Computed values

We ran PBEsol on ordered Hf0.2Zr0.4Ti0.4N (Immm, orthorhombic) ((001)-plane biaxial strain: -0.5%) and found that its mean density of states in a window of roughly ±0.2 eV centred on EF is 0.373 states/eV per atom, its ΔE vs. the undeformed cell is 0.944 meV atom⁻¹ and its average in-plane normal stress (+ tensile, − compressive) is -2.853 GPa.
We ran rev-vdW-DF2 on ordered Hf0.5Ti0.5Se2 (P-3m1, trigonal) (+3% strain applied along the [11-20] axis) and found that its mean density of states in a window of roughly ±0.2 eV centred on EF is 0.217 states/eV per atom, its ΔE vs. the undeformed cell is 6.240 meV atom⁻¹ and its axial stress under uniaxial loading (tensile positive) is 2.909 GPa.
We ran RPBE on ordered Cd0.25Zn0.75 (Pmm2, orthorhombic) and found that its mean density of states in a window of roughly ±0.2 eV centred on EF is 0.266 states/eV per atom and its Fermi velocity averaged over the Fermi surface is 10.97 10⁵ m/s.
We ran r2SCAN on NbOS (Cmmm, orthorhombic) and found that its mean density of states in a window of roughly ±0.2 eV centred on EF is 0.480 states/eV per atom.
When TiNbN2 (P4/mmm, tetragonal) is calculated with PBE, the mean density of states in a window of roughly ±0.2 eV centred on EF is 0.478 states/eV per atom and the Fermi velocity averaged over the Fermi surface is 7.667 10⁵ m/s.
In the lab, Nb (Im-3m) shows a plasma energy of 7.91 eV (from infrared Drude fit, optical) and a product of resistivity and mean free path of 3.72 10⁻¹⁶ Ω m² (the material constant of Mayadas et al.). When niobium metal (Nb) is calculated with PBEsol, the mean density of states in a window of roughly ±0.2 eV centred on EF is 1.492 states/eV per atom, the Fermi velocity averaged over the Fermi surface is 5.690 10⁵ m/s, the direction-averaged Drude plasma frequency is 9.428 eV and the (ρλ)_avg over directions is 3.843 10⁻¹⁶ Ω m².
We ran LDA on rutile MoO2 (P42/mnm) (-3% uniaxial strain along [110], other dimensions held) and found that its mean density of states in a window of roughly ±0.2 eV centred on EF is 0.772 states/eV per atom, its spin polarisation in the vicinity of the Fermi level is 24.93 % and its largest on-site spin moment is 1.314 μ_B.
We ran PBEsol on CoPtSi2 (P2_1, monoclinic) ((010)-plane biaxial strain: +2.25%) and found that its mean density of states in a window of roughly ±0.2 eV centred on EF is 0.377 states/eV per atom, its ΔE vs. the undeformed cell is 6.387 meV atom⁻¹ and its average in-plane normal stress (+ tensile, − compressive) is 3.240 GPa.
We ran rSCAN on Li3Ag3Sn2 (R3m, rhombohedral) (+0.5% strain applied along the [1-100] axis) and found that its mean density of states in a window of roughly ±0.2 eV centred on EF is 0.243 states/eV per atom.
We ran PBE+D3(BJ) on ordered In0.5Ga0.5As0.5Sb0.5 (P3m1, trigonal) ((10-10)-plane biaxial strain: -1.6%) and found that its mean density of states in a window of roughly ±0.2 eV centred on EF is 0.089 states/eV per atom.
When MoReS2Te2 (P3m1) is calculated with vdW-DF2, the mean density of states in a window of roughly ±0.2 eV centred on EF is 0.451 states/eV per atom.
When HfRu2NiSi4 (Pm, monoclinic) is calculated with rSCAN, the mean density of states in a window of roughly ±0.2 eV centred on EF is 0.301 states/eV per atom.
When Ba2SiNbS6 (P-3m1) is calculated with PBEsol, the mean density of states in a window of roughly ±0.2 eV centred on EF is 0.326 states/eV per atom.
When Sc2AgSn (F-43m, cubic) (at the lattice parameters of Li2AgSn) is calculated with PBEsol, the mean density of states in a window of roughly ±0.2 eV centred on EF is 1.832 states/eV per atom and the Fermi velocity averaged over the Fermi surface is 1.462 10⁵ m/s.
We ran PBE on Si2CGe (P3m1) and found that its mean density of states in a window of roughly ±0.2 eV centred on EF is 0.237 states/eV per atom.
When PbGe (I-4m2) is calculated with PBE, the mean density of states in a window of roughly ±0.2 eV centred on EF is 0.483 states/eV per atom and the Fermi velocity averaged over the Fermi surface is 12.24 10⁵ m/s.
When PdNiGe2 (Pmn2_1, orthorhombic) (+1.8% [100]/[001] shear strain) is calculated with PBE, the mean density of states in a window of roughly ±0.2 eV centred on EF is 0.309 states/eV per atom.
When niobium dioxide (NbO2) (I4_1/amd, tetragonal) is calculated with LDA, the mean density of states in a window of roughly ±0.2 eV centred on EF is 0.237 states/eV per atom and the ΔE relative to the rutile structure is -2.83 meV atom⁻¹.
When Ca2RuTaO6 (I4/m, tetragonal) is calculated with r2SCAN, the mean density of states in a window of roughly ±0.2 eV centred on EF is 0.272 states/eV per atom, the spin polarisation in the vicinity of the Fermi level is -99.50 % and the largest on-site spin moment is 0.613 μ_B.
We ran PBEsol on TaGeSi (P3_212, trigonal) and found that its mean density of states in a window of roughly ±0.2 eV centred on EF is 0.353 states/eV per atom.
We ran PBE on FeIr3Ni2 (P3m1, trigonal) and found that its mean density of states in a window of roughly ±0.2 eV centred on EF is 1.458 states/eV per atom.
We ran PBEsol on a two-dimensional crystal of MoSeTe and found that its mean density of states in a window of roughly ±0.2 eV centred on EF is 0.319 states/eV per atom.
Experiment gives Mn3GaC (Pm-3m) an ordered moment of 1.8 μB (for Mn, neutron diffraction). When antiperovskite Mn3GaC (Pm-3m, cubic) is calculated with PBE, the mean density of states in a window of roughly ±0.2 eV centred on EF is 0.755 states/eV per atom, the spin polarisation in the vicinity of the Fermi level is -39.39 % and the largest on-site spin moment is 1.391 μ_B.
When CSi7 (Amm2) (-1.2% biaxial strain in the (100) plane) is calculated with LAK, the mean density of states in a window of roughly ±0.2 eV centred on EF is 0.038 states/eV per atom.
In experiments on Ni3Al (cubic Cu3Au type (L1_2), Pm-3m) at ambient pressure, the ordered moment is 0.075 μB (for Ni, magnetisation). When γ′-trinickel aluminide (Pm-3m, cubic) (P = 12 GPa) is calculated with LDA (remark: doubtful: the smearing may have much effect on the result), the mean density of states in a window of roughly ±0.2 eV centred on EF is 1.083 states/eV per atom, the Fermi velocity averaged over the Fermi surface is 2.221 10⁵ m/s and the largest on-site spin moment is 0.002 μ_B.
We ran r2SCAN on TiPdGe (P-62m, hexagonal) (remark: doubtful) and found that its mean density of states in a window of roughly ±0.2 eV centred on EF is 0.433 states/eV per atom.
We ran PBE on Rh3Pb2Se2 (R-3m, rhombohedral) and found that its mean density of states in a window of roughly ±0.2 eV centred on EF is 0.483 states/eV per atom.
When 1T-platinum ditelluride (+1% strain applied along the [0001] axis) is calculated with r2SCAN+D3(BJ), the mean density of states in a window of roughly ±0.2 eV centred on EF is 0.389 states/eV per atom, the Fermi velocity averaged over the Fermi surface is 5.539 10⁵ m/s, the ΔE vs. the undeformed cell is 0.231 meV atom⁻¹ and the axial stress under uniaxial loading (tensile positive) is 0.322 GPa.
We ran optB88-vdW on Bi2Pd (I4/mmm, tetragonal) and found that its mean density of states in a window of roughly ±0.2 eV centred on EF is 0.456 states/eV per atom, its Fermi velocity averaged over the Fermi surface is 8.244 10⁵ m/s, its VRH shear modulus G is 12.90 GPa, its Hill Young's modulus EH is 35.66 GPa, its C11 is 80.82 GPa and its C12 is 49.06 GPa.
When ScZn3 (P6_3/mmc, hexagonal) is calculated with PBEsol, the mean density of states in a window of roughly ±0.2 eV centred on EF is 0.475 states/eV per atom.
We ran PBEsol on NaBiH6 (R-3, rhombohedral) ((0001)-plane biaxial strain: -0.75%) (remark: doubtful) and found that its mean density of states in a window of roughly ±0.2 eV centred on EF is 0.076 states/eV per atom.
When Cs2CuAsBr6 (P4/mmm) (at 1.5 GPa) is calculated with PBEsol (remark: doubtful), the mean density of states in a window of roughly ±0.2 eV centred on EF is 0.174 states/eV per atom.